DFT results

GeSi3 in Fmm2, +2% strain along [100], no Poisson relaxation / hybrid DFT (HSE06) (remark: doubtful: the step to a band edge, which was taken from another method's bands, may not hold here) / calculated band gap 0.6 eV
palladium sulfide in P42/mmc / DFT-PBEsol / E_f -0.4 eV per atom [expt.: PdS (P42/m): formation enthalpy = -0.389 eV/atom]
Ba4SeS3 in Pm-3m / PBE+D3(BJ) / hole effective mass (harmonic mean over directions) 0.463 m₀
LiI in Fm-3m / DFT-PBEsol / bulk modulus B 23 GPa [expt.: bulk modulus = 18.83 GPa (rock salt, single crystal, from stiffness constants)]
ZrV2C3 in I4/mmm, on the lattice of ZrTa2C3 / DFT-PBEsol / mean nearest-neighbour distance 2.086 Å / mean distance between the vanadium site and the 6 closest atoms 2.233 Å
TaWCo6 in P-6m2 / DFT-PBEsol / min. optical phonon freq. at Γ (imag. as negative) 109.4 cm^-1 / e-ph resistivity at 300 K (I ∥ ab) 17.86 micro-ohm cm / c-axis electron-phonon resistivity at 300 K 11.03 micro-ohm cm / dimensionless electron–phonon coupling λel-ph 0.212 / electron MFP at 300 K 8.415 nm
zinc-blende beryllium telluride, uniaxial [111] strain of +1% / DFT-PBEsol / atomic volume 22 A^3/atom
TiPtAl2 in P3m1 / DFT-PBEsol / bulk modulus B 134 GPa
cubic ceria, uniaxial [111] strain of +2% / LAK (remark: doubtful) / hole effective mass (harmonic mean over directions) 1.526 m₀
wurtzite HgS in P63mc / DFT-PBEsol (remark: without LO-TO splitting) / ω_max(Γ) 284 cm^-1 [expt.: HgS (cinnabar, P3121): highest zone-centre phonon = 347.6 cm⁻¹ (powder, Raman spectroscopy)]
diamond-cubic Ge in Fd-3m / DFT (LDA) / electronic DOS in a window of about ±0.4 eV centered on the Fermi energy 0.044 states/eV per atom
ScAlN2 in R3m, uniaxial [1-100] strain of +1% / SevenNet-0+D3(BJ) (machine-learned potential) / E_strain 0.747 meV/atom / axial stress under uniaxial loading (tensile positive) 1.929 GPa
GaBP2 in P-4m2, lattice parameters set to GaBAs2 values / hybrid DFT (HSE06) / calculated direct band gap 1.749 eV
HfSiS4 in I41/amd / PBE0@PBE / calculated band gap 3.4 eV
TiNbCP in P4/mmm / DFT-PBE (remark: doubtful) / elastic stiffness constant C12 161.2 GPa
Si2CSn in Fmm2, uniaxial [001] strain of -1% / DFT (r2SCAN) / lattice parameter a 3.683 Å / b-axis length 8.979 Å / lattice constant c 8.979 Å / ρ 4.181 g/cm^3 / mean nearest-neighbour distance 1.991 Å / smallest first-neighbour distance of carbon 1.916 Å